Simulation summary

Crystal & Symmetry & Theory & Remark & Volume [Å³/atom] & measured \\
\hline
Co3PdNi2 & P4/mmm & EAM (force field) & - & 11.8 & - \\
TaNi5 & Cmmm & EAM (force field) & - & 11.6 & - \\
Rb2PdF3Cl & Amm2 & DFT-HSE06 & - & 23.5 & - \\
Ta5WPt2 & P-4m2 & EAM (force field) & - & 17.8 & - \\
YbPdIr & Imma & DFT-r2SCAN & doubtful: two programs disagree under PBEsol & 17.7 & - \\
Mg5Zn & P-6m2 & DFT-r2SCAN & - & 21.1 & - \\
Zr3Fe & Cmcm & EAM (force field) & - & 19.2 & volume 20.09 Å³/atom (diffraction) \\
CaAg2SnGe & Cmcm & DFT-PBEsol & - & 21.9 & - \\
ScCu4P2 & R-3m & DFT-PBEsol & - & 13.1 & - \\
MgMoO4 & P4/nbm & DFT-PBEsol & - & 10.6 & MgMoO4 (C2/m): volume 13.23 Å³/atom (293 K, diffraction) \\
Zr3TiMoC4 & Cm & DFT-r2SCAN & - & 13.2 & - \\
TaMo3SeS5Te2 & Cm & rVV10 & - & 21.2 & - \\
La2Ni2Sn & P4/mbm & r²SCAN+rVV10 & - & 22.1 & - \\
CoPtCu4 & P-3m1 & DFT-PBEsol & - & 12.0 & - \\
Cu3IrIn8 & Pm-3m & PET-MAD-S 1.6 (machine-learned potential) & - & 21.0 & - \\
NiAs-type TiS & - & DFT-PBEsol & - & 14.3 & volume 15.18 Å³/atom (diffraction) \\
BeAg2SnTe2S2 & C2 & PET-OMat-S (machine-learned potential) & - & 26.0 & - \\
NaAgTa2N4 & I-4 & DFT-PBEsol & - & 14.8 & - \\
Ta2Nb2Se3S3 & Pm & DFT-PBEsol & - & 18.4 & - \\
Zr3O2 & R-3c & DFT-PBEsol & - & 14.0 & - \\
Pt2CuGa & Fmmm & DFT-PBEsol & - & 13.7 & - \\
Sr2AgAl & P21/m & r²SCAN+SOC & - & 32.9 & - \\
MgZn3W4N8 & C2/m & DFT-r2SCAN & - & 9.8 & - \\
SrPtSb & P-6m2 & DFT-r2SCAN & - & 26.9 & - \\